Calculations on LiFeSn2O6 (space group C2/c) with GGA-PBEsol (remark: not the ground state) yield a cell volume per atom of 12 Å3/atom.
Calculations on CsRbOsO4 (space group No. 82) with r2SCAN meta-GGA yield a cell volume per atom of 27 Å3/atom.
With r2SCAN meta-GGA, we obtain for ordered Ga0.75Al0.25P0.25Sb0.75 (space group No. 156) a cell volume per atom of 27 Å3/atom.
Calculations on Ti2Pt (space group I4/mmm) with EAM (force field) yield a cell volume per atom of 17 Å3/atom.
Calculations on ordered Cs0.5Rb0.5Na2P (space group No. 25) with SevenNet-0 (machine-learned potential) (remark: doubtful: it relaxed to a cell whose proportions differ from the given one's by over 8%) yield a cell volume per atom of 32 Å3/atom.
With GGA-PBEsol, we obtain for Ni2Cu4Al (space group No. 160) a cell volume per atom of 11 Å3/atom.
Calculations on Sn3GeS4Se4 (space group Pm) with PET-OMat-S+D3(BJ) (machine-learned potential) yield a cell volume per atom of 23 Å3/atom.
With rigid-ion Morse (force field), we obtain for Ruddlesden-Popper Sr2SnO4 (space group I4/mmm) a cell volume per atom of 15 Å3/atom.
With HSE06 hybrid DFT, we obtain for Zr4MoGa3 (space group No. 140) a cell volume per atom of 19 Å3/atom.
With GGA-PBEsol, we obtain for Sr2Zn3 (space group No. 64) a cell volume per atom of 25 Å3/atom.
Calculations on Sc3AlTe6 (space group No. 148) with SevenNet-l3i5 (machine-learned potential) yield a cell volume per atom of 29 Å3/atom.
With GGA-PBEsol, we obtain for Ge3N4 (space group No. 220) a cell volume per atom of 11 Å3/atom.
With HSE06 hybrid DFT, we obtain for Zr2ScIr6Co3 (space group No. 12) (remark: doubtful: it relaxed to a cell whose proportions differ from the given one's by over 8%) a cell volume per atom of 15 Å3/atom.
Calculations on LaCuCoP2 (space group No. 119) with MACE-MPA-0 (machine-learned potential) (remark: doubtful: it relaxed to a cell whose proportions differ from the given one's by over 8%) yield a cell volume per atom of 16 Å3/atom.
With DFT-LDA, we obtain for ZrS2 (space group No. 166) a cell volume per atom of 22 Å3/atom.
With GGA-PBEsol, we obtain for Y5AgSe3S (space group No. 8) a cell volume per atom of 23 Å3/atom.
Calculations on Hf2FeCu (space group No. 123) with PET-OMat-S (machine-learned potential) yield a cell volume per atom of 16 Å3/atom.
With HISS, we obtain for BaAu3Tl3 (space group No. 59) a cell volume per atom of 26 Å3/atom.
Calculations on Sr2HfS4 (space group No. 55) with HSE06 hybrid DFT yield a cell volume per atom of 25 Å3/atom.
With PET-OMat-S (machine-learned potential), we obtain for ordered Ta0.5Nb0.5Ni2Cu (space group No. 25) a cell volume per atom of 13 Å3/atom.
Measurements on GaP (F-43m) find a volume of 20.24 Å³/atom (diffraction). Calculations on GaP (space group No. 136) with PET-MAD-S 1.6 (machine-learned potential) yield a cell volume per atom of 21 Å3/atom.
With GGA-PBEsol, we obtain for YAgPd4Bi2 (space group P4/mmm) a cell volume per atom of 19 Å3/atom.
Calculations on MnWFeB2 (space group No. 65) with SevenNet-l3i5 (machine-learned potential) yield a cell volume per atom of 10 Å3/atom.
With GGA-PBEsol, we obtain for ordered Na0.5Li0.5TiIrSn (space group No. 115) a cell volume per atom of 16 Å3/atom.
Calculations on HfTiVSi2Ge (space group No. 59) with GGA-PBEsol yield a cell volume per atom of 15 Å3/atom.
Calculations on In2AsSb (space group P4/nmm) with r2SCAN meta-GGA yield a cell volume per atom of 27 Å3/atom.
Calculations on Ti2TaRh3 (space group P4/mmm) with GGA-PBEsol yield a cell volume per atom of 15 Å3/atom.
As measured, Ti3Al (P63/mmc) has a volume of 16.72 Å³/atom (300 K, diffraction). Calculations on Ti3Al (space group No. 139) with EAM (force field) yield a cell volume per atom of 17 Å3/atom.
Calculations on AuBiAs (space group No. 198) with PET-MAD-S 1.6 (machine-learned potential) yield a cell volume per atom of 24 Å3/atom.
Calculations on Ba2SrMg2As4 (space group No. 12) with r2SCAN meta-GGA yield a cell volume per atom of 29 Å3/atom.
With HSE06 hybrid DFT, we obtain for LuAg5 (space group No. 12) a cell volume per atom of 19 Å3/atom.
Experiment gives Mg3BN3 (P63/mmc) a volume of 12.46 Å³/atom (diffraction). Calculations on Mg3BN3 (space group No. 123) with r2SCAN meta-GGA yield a cell volume per atom of 11 Å3/atom.